| compound | space group | system | theory | remark | calculated band gap [eV] | experiment |
|---|---|---|---|---|---|---|
| fluorite-type strontium chloride | - | - | revTPSS | - | 5.69 | band gap 7.5 eV (Cl K and L2) |
| V₃S₅Se | Cm | - | DFT (LDA) | - | 0.00 | - |
| ScGaAl₂N₄ | Pm | biaxially strained by -1.5% in the (100) plane | DD-RSH-CAM | - | 4.96 | - |
| InAl₆Sb₃As₄ | C2/m | - | hybrid DFT (HSE06) | - | 0.00 | - |
| Y₂Rh₃Ge | R3̄m | - | PBEsol+DMFT | - | 0.00 | - |
| YAl₂N₃ | Cmc2₁ | keeping the InAl₂N₃ lattice | HISS | - | 4.35 | - |
| BaHfAs₂O₈ | C2/m | keeping the BaHfP₂O₈ lattice | hybrid DFT (HSE06) | - | 6.22 | - |
| Ti₂CoAl₂ | I4mm | - | PBEsol+DMFT | - | 0.00 | - |
| vacancy-ordered double perovskite rubidium hexachlorostannate | - | - | DFT (r2SCAN) | - | 3.05 | optical gap 4.42 eV (powder, diffuse reflectance) |
| Ba₃SiO | Imma | under an applied pressure of 4.5 GPa | r²SCANh | - | 0.43 | Ba3SiO (orthorhombic inverse perovskite, Pnma) at ambient pressure: band gap 0.62 eV (ceramic, 300 K, diffuse reflectance) |
| Mg₂Mn₂Ti | I4/mmm | - | WC | doubtful | 0.00 | - |
| Nb₄N₅ | I4/m | +0.75% axial strain in the [100] direction | v2-sregTM | - | 0.00 | - |
| full-Heusler MnRh₂Sb | Fm3̄m | - | optB86b-vdW | - | 0.00 | - |
| BeMg₃SeTe₂S | Cm | - | PBEsol0 | - | 2.94 | - |
| TaTe₄ (tantalum tetratelluride) | P4/mcc | - | hybrid DFT (HSE06) | - | 0.00 | band gap 0 eV (metallic, no gap) |
| MgHfZnGa | Pmmm | keeping the MgTiZnGa lattice | DFT (r2SCAN) | - | 0.00 | - |